Calculated properties

When Sr-åkermanite (Sr$_{2}$MgSi$_{2}$O$_{7}$) is calculated with PBE, the lattice constant c is 5.218 Å. When Sr2MgSi2O7 (P-421m) is measured, a = 8.011, c = 5.164 Å (295 K, powder XRD).